Calculated properties

Within r2SCAN+rVV10, orthorhombic Br₆Cs₂HgTa [Pmmn, No. 59] is found to have a Curie-Weiss temperature θ_CW of -1.0 K.
monoclinic Br₉K₃Ti₂ [P2₁, No. 4] was studied in r2SCAN+U+rVV10, where its rate of change of the band gap with pressure equals -57.9 meV/GPa, its calculated volumetric deformation potential of the energy gap equals 0.88 eV, its calculated V(∂E_g^dir/∂V) equals 0.88 eV, its logarithmic derivative of the magnetic moment with respect to volume equals 0.12 and its bulk modulus equals 15.1 GPa.
orthorhombic Gd₃LuO₁₆V₄ [C222, No. 21] was studied in r2SCAN, where its magnetic moment per atom equals 0.3 μB per atom.
orthorhombic Ru₂Sc₈Sn [Imm2, No. 44] was studied in r2SCAN, where its ρλ figure of merit along the worst transport axis equals 76.9 ×10⁻¹⁶ Ω m².
monoclinic CuNaSSe₂Zr [C2/m, No. 12] was studied in r2SCAN + spin-orbit coupling, where its r²SCAN energy gap with spin-orbit interaction equals 0.45 eV.
monoclinic Br₄CdCu [P2₁/c, No. 14] was studied in r2SCAN+rVV10 shifted to the HSE06 gap, where its static index of refraction (electronic only) equals 2.15, its ε_∞ equals 4.61, its refractive index at 589 nm equals 2.54, its optical anisotropy Δn in the long-wavelength limit equals 0.137, its optical birefringence at 589 nm equals 0.183 and its direct-transition absorption onset at α = 1 × 10⁴ cm⁻¹ equals 2.15 eV.
tetragonal Ba₂FN [I4₁/amd, No. 141] was studied in r2SCAN, where its mean Ba Bader volume equals 27.2 Å3, its mean N Bader volume equals 21.4 Å3 and its mean F Bader volume equals 16.8 Å3.
Within r2SCAN+U, CaMn2SnO6 [R3] is found to have an electron DOS effective mass of 3.6 m0, an effective DOS N_c (T = 300 K) of 1.7e+20 per cm³, an energy offset of the next same-spin conduction band of 0.57 eV, a spin splitting between the conduction band edges of 1.18 eV, a hole effective mass m_p* of 1.1 m0 and a hole density-of-states effective mass of 2.0 m0.
rhombohedral Ca₂CeO₆W [R3̄, No. 148] was studied in r2SCAN+U, where its electron DOS effective mass equals 2.2 m0, its effective DOS N_c (T = 300 K) equals 8e+19 per cm³, its energy offset of the next same-spin conduction band equals 0.00 eV, its spin splitting between the conduction band edges equals 0.40 eV, its hole density-of-states effective mass equals 27 m0 and its effective valence band density of states (300 K) equals 3.5e+21 per cm³.
triclinic B₄Mg₃O₁₆V₅ [P1, No. 1] was studied in r2SCAN+U, where its E_f equals -2.7 eV per atom.
Within r2SCAN, tetragonal AgAl₂CuSe₄ [I4̄2m, No. 121] is found to have a K/μ of 2.84, a longitudinal sound velocity v_L of 4.47 km/s, a S-wave velocity V_S of 2.19 km/s, an average elastic wave velocity v_m of 2.46 km/s, a Debye characteristic temperature of 257 K and a κ_L,min of 0.61 W/(m K).
Within r2SCAN + spin-orbit coupling, orthorhombic Cl₉Nb₂Rb₅S₄ [Immm, No. 71] is found to have a valence-band spin splitting of 0.00 meV, an α (VB spin splitting) of 0.00 eV Å, a spin-orbit-induced spin splitting in the conduction band of 0.00 meV and a spin-splitting strength α in the conduction band of 0.00 eV Å.
Within r2SCAN, tetragonal Ag₂BiMg [P4/mmm, No. 123] is found to have an optical dielectric constant (real part, 633 nm) of -7.2 and an absorptive part ε_2 of the complex permittivity for 633 nm light of 44.
Experimentally, CsUZrTe5 (Pmma) has a volume of 34.21 Å³/atom (153 K, diffraction). Within r2SCAN+rVV10, CsUZrTe5 [Pmma] is found to have an average volume per atom of 35 Å³ per atom.
TlRuV2O8 [C2/m] was studied in r2SCAN shifted to the HSE06 gap, where its calculated E_onset − E_g equals 0.04 eV, its direct-transition absorption onset at α = 10 × 10⁴ cm⁻¹ equals 2.43 eV, its optical absorption coefficient for vertical transitions at a wavelength of 589 nm equals 1.7 per μm and its ideal PCE at 0.5 μm absorber thickness (direct transitions only) equals 21.7 %.
triclinic La₃O₂₄Y₁₃ [P1, No. 1] was studied in r2SCAN, where its La 5d orbital occupancy per atom equals 1.2, its normalized first moment of the occupied La 5d projected density of states about the VBM equals -1.86 eV, its La 4f orbital occupancy per atom equals 0.2, its normalized first moment of the occupied La 4f projected density of states about the VBM equals -0.94 eV, its Y 4d orbital occupancy per atom equals 1.2 and its normalized first moment of the occupied Y 4d projected density of states about the VBM equals -1.85 eV.